{"compound": "HfNb7N8", "space_group": "Cmmm", "method": "PET-OMAD-S (machine-learned potential)", "bulk elastic modulus [GPa]": 297}
{"compound": "ordered Cd₀.₅Zn₀.₅S₀.₅Se₀.₅", "space_group": "P3m1, trigonal", "system": "-2.25% biaxial strain in the (0001) plane", "method": "PET-OMat-S (machine-learned potential)", "strain energy [meV/atom]": 7.372, "mean biaxial stress (tension positive) [GPa]": -2.179}
{"compound": "GaAlBi2", "space_group": "P-4m2", "system": "+1.5% shear strain between [100] and [001]", "method": "PBE", "remark": "without LO-TO splitting", "ω_max(Γ) [cm⁻¹]": 273}
{"compound": "wurtzite MgTe", "system": "+1% biaxial strain in the (0001) plane", "method": "PBEsol", "mean electronic dielectric constant ε∞": 5.568, "n_avg (long-wavelength limit, mean over directions)": 2.360, "optical anisotropy Δn (ne − no)": 0.024}
{"compound": "antifluorite Be₂C", "system": "-2.25% uniaxial strain along [111]", "method": "PBEsol", "hole effective mass (harmonic mean over directions) [m_e]": 0.295, "strain energy [meV/atom]": 5.349, "uniaxial stress (tension positive) [GPa]": -11.62}
{"compound": "InN₇Sc₆", "space_group": "R3̄m, rhombohedral", "system": "+1% biaxial strain in the (0001) plane", "method": "PBEsol", "strain energy [meV/atom]": 3.171, "mean biaxial stress (tension positive) [GPa]": 4.626}
{"compound": "O₅Sc₂Zn₂", "space_group": "P6₃/mmc, hexagonal", "system": "-1.5% biaxial strain in the (11-20) plane", "method": "PBE", "volume [Å3/atom]": 12.4}
{"compound": "Sb₂Te₃", "system": "nanosheet", "method": "PET-OMAD-S (machine-learned potential)", "remark": "without LO-TO splitting", "ω_max(Γ) [cm⁻¹]": 173}
{"compound": "HfNi₆Ta", "space_group": "P6̄m2, hexagonal", "system": "+2% biaxial strain in the (11-20) plane", "method": "MACE-MPA-0 (machine-learned potential)", "volume [Å3/atom]": 12.9}
{"compound": "YScGa2N4", "space_group": "Cm", "system": "at 6 GPa", "method": "PBE", "length of lattice vector a [Å]": 10.43, "lattice parameter b [Å]": 3.127, "c lattice constant [Å]": 5.621, "theoretical density [g/cm3]": 6.005, "average nearest-neighbor distance ⟨dNN⟩ [Å]": 2.108, "min. N–1NN distance [Å]": 2.000}
{"compound": "MoNbSi₆Ta", "space_group": "P2, monoclinic", "system": "-1% uniaxial strain along [001]", "method": "PBEsol", "density of states N(E) averaged over approximately EF ± 0.2 eV [states/eV per atom]": 0.337, "strain energy [meV/atom]": 1.628, "uniaxial stress (tension positive) [GPa]": -3.543}
{"compound": "NbS₂Se₂W", "system": "nanosheet, -0.75% biaxial strain in its plane", "method": "PBE", "remark": "doubtful", "workfunction [eV]": 5.33}
{"compound": "B11 ZrAg", "space_group": "P4/nmm", "method": "rev-vdW-DF2", "density of states N(E) averaged over approximately EF ± 0.2 eV [states/eV per atom]": 0.573, "mean Fermi speed [10⁵ m/s]": 4.763}
{"compound": "1T-TaS2", "space_group": "P-3m1", "method": "LDA", "bulk elastic modulus [GPa]": 61}
{"compound": "LaO₆Pb₂Ta", "space_group": "R3̄, rhombohedral", "method": "PW91", "calculated band gap [eV]": 2.75}
{"compound": "GaLiS₂", "space_group": "P3̄m1, trigonal", "method": "PBEsol", "calculated smallest direct gap [eV]": 2.022, "experimental value": "GaLiS2 (orthorhombic Pna21): band gap = 4.15 eV (single crystal, optical absorption)"}
{"compound": "GaAlNAs", "space_group": "P3m1", "system": "-1% biaxial strain in the (0001) plane", "method": "PBEsol", "volume [Å3/atom]": 15.8}
{"compound": "IrO₂", "space_group": "P4₂/mnm, tetragonal", "system": "-1.5% biaxial strain in the (001) plane", "method": "PBE", "density of states N(E) averaged over approximately EF ± 0.2 eV [states/eV per atom]": 0.491, "strain energy [meV/atom]": 7.339, "mean biaxial stress (tension positive) [GPa]": -7.016}
{"compound": "Hf₂O₆Sn", "space_group": "P3̄m1, trigonal", "system": "at 2.5 GPa", "method": "PBEsol", "electron effective mass m* [m_e]": 0.59}
{"compound": "TiW₂", "space_group": "Fmmm, orthorhombic", "method": "EAM (force field)", "volume [Å3/atom]": 16.4}
{"compound": "In₂NP", "space_group": "P3m1, trigonal", "system": "+1.6% biaxial strain in the (10-10) plane, other dimensions held", "method": "r²SCAN", "calculated band gap [eV]": 0.00}
{"compound": "Cu2Sb", "space_group": "P4/nmm", "method": "PBEsol", "density of states N(E) averaged over approximately EF ± 0.2 eV [states/eV per atom]": 0.292}
{"compound": "AgCrTaO4", "space_group": "P4322", "method": "r²SCAN", "largest atomic spin magnetic moment [Bohr magnetons]": 3.690}
{"compound": "YIn4N5", "space_group": "I4/m", "system": "-0.75% biaxial strain in the (001) plane", "method": "mBJ", "hole effective mass (harmonic mean over directions) [m_e]": 0.679}